Computed values

r2SCAN+rVV10+SOC run on SnSi3 in P3m1 finished: mean atomic volume = 23.3 Å^3/atom
PET-OMat-S (machine-learned potential) run on ThAg2 in P6/mmm, hexagonal finished: mean atomic volume = 23.2 Å^3/atom; vs observed: volume 22.65 Å³/atom (diffraction)